Computed values

formula & symmetry & expt. & theory & remark & result \\
\hline
Rb3AsTe4 & I-43m & - & r2SCAN+rVV10 & the crystal is unstable & energy released on O$_{2}$ uptake 7.70 eV per molecule \\
Zn-kapellasite (Cu$_{3}$Zn(OH)$_{6}$Cl$_{2}$) & - & - & DFT-PBEsol & - & largest hopping integral in the frontier d bands 0.077 eV; spread in frontier d-orbital energies ε$_{d}$ 0.00 eV; bandwidth of the frontier d states 0.80 eV; dimensionality of the strong-hopping network 2 \\
scheelite SrWO$_{4}$ & - & - & an optimally tuned hybrid (PBE-based, with a spin-orbit correction) & - & computed E$_{g}$,dir − E$_{g}$,fund (OT hybrid functional) 0.00 eV \\
Ba$_{3}$FeIrO$_{7}$ & I4mm, tetragonal & - & r2SCAN+U & - & mean atomic volume 14.7 Å^3/atom \\
VP$_{2}$O$_{7}$ & Fdd2, orthorhombic & - & r2SCAN+rVV10 & - & magnetization M 0.00 Bohr magnetons per atom \\
Mn3TeO6 & R-3 & band gap = 2.6 eV (powder, UV-vis diffuse reflectance) & r2SCAN+U & - & computed bandgap 1.62 eV \\
Cs2KLaCl6 & R-3 & - & r2SCAN0 & - & mean atomic volume 37.0 Å^3/atom \\
orthorhombic LaTiO$_{3}$ & Pnma, orthorhombic & band gap = 0.2 eV (orthorhombic perovskite, Pbnm) & r2SCAN+U & - & computed E$_{g}$ (direct) 1.15 eV \\